Simulation summary

[HSEsol] tetragonal LiInTe2 (space group P-4m2): calculated smallest valence-to-conduction band gap at the same k-point = 1.436 eV [measured: LiInTe2 (tetragonal, I-42d): band gap 1.5 eV (direct)]
[DFT-LDA] cubic WS3 (space group Pm-3m): DOS within ~0.2 eV of EF = 0.635 states/eV per atom, ⟨vF⟩ = 5.396 10⁵ m/s
[DFT (PBE)] trigonal LiSbSe2 (space group P3m1): calculated band gap = 0.35 eV
[TPSS] monoclinic Ba2LaTaO6 (space group C2/m) (remark: doubtful: it includes the strain energy of another functional's geometry): ΔHf = -3.12 eV per atom
[DFT-LDA] orthorhombic SiGe (space group Pmma): volume = 20.6 Å^3/atom
[r2SCAN+D3(BJ)] trigonal GaAlSbBi (space group P3m1), (0001) biaxial strain, ε = +0.75%: calculated band gap = 0.00 eV
[AM05] ScAlO3 (space group R3c), at 2 GPa: volume = 9.7 Å^3/atom [measured: ScAlO3 (Pnma) at ambient pressure: volume 9.30 Å³/atom (283 K, diffraction)]
[DFT (PBE)] trigonal MgZnSSe (space group P3m1), (0001) biaxial strain, ε = +1%: calculated band gap = 1.64 eV